Calculations on RbGe3VO9 [P-6c2] with PBE+U yield a unit-cell edge length a of 7.050 Å and a c lattice constant of 10.03 Å.
Calculations on K3PBr6 [Fm-3m] with SevenNet-0 (machine-learned potential) yield an E_f of -1.18 eV atom⁻¹.
Calculations on Cu2GaInO4 [P-3m1] with MACE-MPA-0 (machine-learned potential) yield a C44 of 27.30 GPa, a polycrystalline Poisson's ratio ν (Hill average) of 0.347, a polycrystalline longitudinal sound velocity of 5.579 km s⁻¹, a speed of sound (shear waves, polycrystal) of 2.697 km s⁻¹ and a θD^el of 384.4 K.
Calculations on NaV5Nb4O18 [Cm] with PBE+U yield a magnetic moment per atom of 0.07 Bohr magnetons per atom.
With PBEsol+D3(BJ), we obtain for NaLiS2 [P-3m1] a hole effective mass (harmonic mean over directions) of 1.340 mₑ and a ΔE vs. P63/mmc order of 26.77 meV per atom.
With MACE-MPA-0 (machine-learned potential), we obtain for PtCu5 [P4/mmm] (remark: doubtful: it relaxed to a cell whose proportions differ from the given one's by over 8%) an E_f of -0.05 eV atom⁻¹.
With rev-vdW-DF2, we obtain for NbMo2ReS8 [P3m1] (+3% biaxial strain parallel to (0001)) a lattice strain perpendicular to the (0001) planes of -0.833 %.
With LDA, we obtain for a sheet of GeIn2STe3 a mean NN distance of 2.760 Å, a thickness excluding van der Waals radii of 9.945 Å, a unit-cell edge length a of 4.022 Å and an average distance from the In site to its first coordination shell of 2.828 Å.
With PBEsol, we obtain for NbP [I4_1md] a unit-cell edge length a of 3.319 Å, a c lattice constant of 11.28 Å, a volumetric mass density of 6.621 g/cm^3, a mean NN distance of 2.517 Å, a shortest Nb nearest-neighbour distance of 2.517 Å and a longest Nb–neighbour distance in the first coordination sphere of 2.523 Å. Experimentally, NbP (I41md) has a = 3.332 Å and a density of 6.5 g/cm³ (tetragonal, 298 K).
With LDA, we obtain for VSn2S5Se [P3m1] ([1-100] axis strained uniaxially by -1.6%) a mean density of states in a window of roughly ±0.2 eV centred on EF of 0.240 states/eV per atom, a spin polarisation near the Fermi level of 89.00 % and a largest atomic spin magnetic moment of 1.141 μB.
Calculations on O3-NaCrO2 with MACE-MPA-0 (machine-learned potential) (remark: not the ground state; without LO-TO splitting) yield a highest optical phonon frequency at Γ of 497 1/cm.
With PBE, we obtain for AuCuO4 [Amm2] a mean density of states in a window of roughly ±0.2 eV centred on EF of 0.666 states/eV per atom.
Calculations on a sheet of YLuCl6 with HSE06@PBE yield a calculated band gap of 6.83 eV.
Calculations on ScInN2 [P-3m1] ([0001] axis strained uniaxially by +1.2%) with PET-MAD-S 1.6 (machine-learned potential) yield an E_strained − E_unstrained of 1.990 meV per atom and a uniaxial tensile stress (negative in compression) of 4.356 GPa.
With CHGNet 0.3.0+D3(BJ) (machine-learned potential), we obtain for Al2SeS [P-3m1] a cell volume per atom of 21.8 Å³/atom.
With PBEsol, we obtain for Li3NbS4 [P-43m] (+2.25% biaxial (001) strain at constant perpendicular cell length) a mean NN distance of 2.370 Å, a shortest S nearest-neighbour distance of 2.267 Å and a longest S–neighbour distance in the first coordination sphere of 2.553 Å.
With optB88-vdW, we obtain for Ga4TeSeS2 [P3m1] ([1-100] axis strained uniaxially by -1%) a cell volume per atom of 25.2 Å³/atom.
Calculations on CrNbS4 [P-6m2] (-1% biaxial strain parallel to (0001)) with PBE (remark: doubtful) yield a mean density of states in a window of roughly ±0.2 eV centred on EF of 0.445 states/eV per atom.
With r²SCAN, we obtain for PbSrNb2O6 [P4/mmm] (-1.2% biaxial strain parallel to (001)) a cell volume per atom of 13.1 Å³/atom.
Calculations on ScGaO3 [C2/m] with PET-OMat-S+D3(BJ) (machine-learned potential) yield a cell volume per atom of 11.9 Å³/atom.
With r²SCAN, we obtain for CaLaAlO4 [I4mm] (+3% biaxial strain parallel to (110)) a calculated direct gap Eg,dir of 3.639 eV.
Calculations on In4TeSe2S [P3m1] (-3.6% uniaxial strain along [1-100]) with r2SCAN+D3(BJ) yield a calculated band gap of 0.38 eV.
Calculations on L12-ordered Au3Cu (+0.5% biaxial strain parallel to (001)) with PBE yield an average vF of 9.003 10⁵ m/s, an E_strained − E_unstrained of 0.309 meV per atom and an average in-plane stress (tensile positive) of 0.574 GPa.
Calculations on Al2SiO5 [Cmcm] with PBE0@PBE yield a calculated direct gap Eg,dir of 8.399 eV. As measured, Al2SiO5 (Pnma) has a band gap of 9.1 eV (single crystal, XPS valence edge plus core-level electron energy loss onset).
Calculations on HfZr3O8 [I-42m] with PBE yield a cell volume per atom of 11.5 Å³/atom.
Calculations on MnTaSe2Te2 [P-6m2] with LDA (remark: not the ground state) yield a magnetic moment per atom of 0.44 Bohr magnetons per atom.
With PBE0+D3(BJ), we obtain for HfPtS4 [P2/m] (-0.8% biaxial strain parallel to (001)) a calculated direct gap Eg,dir of 2.488 eV.
With PBE, we obtain for K2Se3 [Cmc2_1] (-3% biaxial strain parallel to (010)) a cell volume per atom of 30.5 Å³/atom. When unstrained K2Se3 (Cmc21) is measured, the volume is 30.89 Å³/atom (diffraction).
With LDA (VWN), we obtain for AuCrTe2 [P-3m1] a mean density of states in a window of roughly ±0.4 eV centred on EF of 0.452 states/eV per atom and a largest atomic spin magnetic moment of 3.278 μB.
Calculations on Zn6SeTe5 [P3m1] ([1-100] axis strained uniaxially by +2%) with PBEsol yield a cell volume per atom of 27.3 Å³/atom.
Calculations on SnGe2Si3N8 [Pm] (+2% strain along the [001] axis, no transverse cell relaxation) with PBE yield a mean NN distance of 1.797 Å, a shortest Ge nearest-neighbour distance of 1.834 Å and a longest Ge–neighbour distance in the first coordination sphere of 1.894 Å.
Calculations on ScAl2N3 [P3m1] with r2SCANh yield a calculated direct gap Eg,dir of 4.237 eV.